YCrO4 (I41/a)
functional: DFT-PBE
electronic DOS in a window of about ±0.4 eV centered on the Fermi energy: 0.341 states/eV per atom
spin polarization P close to the Fermi level: 96.87 %
largest atomic spin magnetic moment: 0.762 Bohr magnetons

KYTi2O6 (P4/mmm), on the lattice of KYHf2O6
functional: DFT-PBE
calculated E_g^dir: 1.812 eV

Ta2Mo2Co11Ni (Amm2), -1.5% biaxial strain in the (001) plane
functional: DFT-PBEsol
first-shell Ta bond distance (max.): 2.549 Å
relative change in the (001) interplanar spacing: 1.212 %

Sb2Te3 (antimony tritelluride), sheet, -2% biaxial strain in its plane
functional: PET-OMat-S (machine-learned potential)
lowest optical phonon frequency at Γ (imaginary shown as negative): 44.41 1/cm

W2V5N7 (P-6m2)
functional: PET-OMat-S (machine-learned potential)
enthalpy of formation: -0.98 eV per atom

PtPdSnSi (Pmc21)
functional: LAK
remark: doubtful: it includes the strain energy of another functional's geometry
enthalpy of formation: -0.34 eV per atom

Ta3Zr2NbN3 (Cm)
functional: DFT-r2SCAN
lattice parameter a: 5.411 Å
b: 9.321 Å
lattice parameter c: 5.035 Å
calculated density: 11.25 g/cm^3
average nearest-neighbor distance ⟨d_NN⟩: 2.175 Å
β (conventional cell): 90.39 degrees

HfZr2NbO8 (R-3m), at 2.5 GPa
functional: DFT-PBE
remark: doubtful
electronic DOS in a window of about ±0.4 eV centered on the Fermi energy: 0.316 states/eV per atom

Cd3HgSe2Te2 (Pmm2), -3% biaxial strain in the (001) plane
functional: MACE-MPA-0 (machine-learned potential)
energy difference ΔE with respect to the unstrained lattice: 6.984 meV atom⁻¹
mean in-plane normal stress in the tension-positive convention: -1.115 GPa

CdTeMoO6, sheet, +0.5% biaxial strain in its plane
functional: DFT-PBE
valence band maximum below the vacuum level: 7.76 eV

rock-salt HfC (Fm-3m), -2.4% biaxial strain in the (001) plane
functional: RPBE
V/N: 12.4 Å³/atom

Al2NP (P3m1), +2% biaxial strain in the (0001) plane, other dimensions held
functional: DFT-r2SCAN
lowest optical phonon frequency at Γ (imaginary shown as negative): 160.6 1/cm

Zr2S3Se, sheet, on the lattice of Sn2S3Se
functional: DFT-PBEsol
calculated E_g^dir: 0.825 eV

MgZnSi2O6 (Pmc21)
functional: SevenNet-l3i5+D3(BJ) (machine-learned potential)
enthalpy of formation: -2.41 eV per atom

Na4Tl2Fe3O6 (C2/c)
functional: PBE+U
V/N: 15.9 Å³/atom

LiAg7 (Fm-3m)
functional: DFT-PBEsol
electronic DOS in a window of about ±0.2 eV centered on the Fermi energy: 0.293 states/eV per atom
VRH shear modulus G: 36.64 GPa
E_VRH: 98.18 GPa
elastic stiffness constant C11: 128.7 GPa
elastic stiffness constant C12: 88.88 GPa
elastic stiffness constant C44: 55.04 GPa

Y2Al3BN6 (P3m1), on the lattice of Sc2Al3BN6
functional: DFT-PBE
calculated E_g^dir: 1.693 eV

Be2CGe (P63/mmc)
functional: DFT-PBEsol
calculated electronic band gap: 0.00 eV

ScNbO4 (scandium orthoniobate) (P-4m2)
functional: revPBE
calculated electronic band gap: 1.90 eV
experimental value: ScNbO4 (P2/c): optical gap 4.8 eV (from a fit with excitons, not a Tauc plot, at room temperature, by diffuse reflectance, on a powder)

RbKHg2F6 (P4/mmm)
functional: SevenNet-l3i5 (machine-learned potential)
V/N: 19.5 Å³/atom

PbGe (F-43m), on the lattice of SnGe
functional: AM05
K_0: 64 GPa

Ni3Sn3Sb (Cm), +1.5% biaxial strain in the (100) plane, other dimensions held
functional: DFT-PBE
average nearest-neighbor distance ⟨d_NN⟩: 2.639 Å
distance from tin to the closest atom in its first coordination shell: 2.572 Å
first-shell Sn bond distance (max.): 3.049 Å

Ti3Ta2Nb3C4 (P3m1), +3.6% biaxial strain in the (0001) plane, other dimensions held
functional: DFT-PBEsol
electronic DOS in a window of about ±0.4 eV centered on the Fermi energy: 0.778 states/eV per atom
energy difference ΔE with respect to the unstrained lattice: 52.71 meV atom⁻¹
mean in-plane normal stress in the tension-positive convention: 15.95 GPa

GaBiO4 (P3121)
functional: SevenNet-l3i5 (machine-learned potential)
enthalpy of formation: -1.00 eV per atom

2H-lead diiodide, -1.5% biaxial strain in the (0001) plane
functional: PBE+D3(BJ)
static dielectric constant ε_0: 15.6
experimental value: unstrained PbI2 (P-3m1): static permittivity 20.8

LiPd2Mg (Fm-3m)
functional: DFT-PBEsol
electronic DOS in a window of about ±0.2 eV centered on the Fermi energy: 0.189 states/eV per atom
average v_F: 10.68 10⁵ m/s

GdRu2Ge2 (I4/mmm)
functional: LDA+SOC
magnetic moment per atom: 1.39 μB per atom
experimental value: saturation moment per atom 1.4 μB (in a saturating field, 2 K, vibrating-sample magnetometry)

Bi4S3Te3 (R3m), +2% uniaxial strain along [1-100]
functional: PBE+D3(BJ)
energy difference ΔE with respect to the unstrained lattice: 2.151 meV atom⁻¹
uniaxial stress σ (positive in tension): 1.203 GPa

Co3Pd3Ni2 (Pmm2)
functional: DFT-PBEsol
enthalpy of formation: 0.06 eV per atom

CsCl-type cobalt monoaluminide
functional: DFT-r2SCAN
V/N: 11.2 Å³/atom

α-BiBO (C2)
functional: MACE-MPA-0 (machine-learned potential)
remark: without LO-TO splitting
highest phonon wavenumber at q = 0 (without LO–TO splitting): 1376 1/cm
experimental value: highest zone-centre phonon 1484 cm⁻¹ (single crystal, 300 K, polarized infrared reflectivity)

InI (indium monoiodide) (Cmcm), at 3 GPa
functional: LDA (VWN)
calculated E_g^dir: 0.850 eV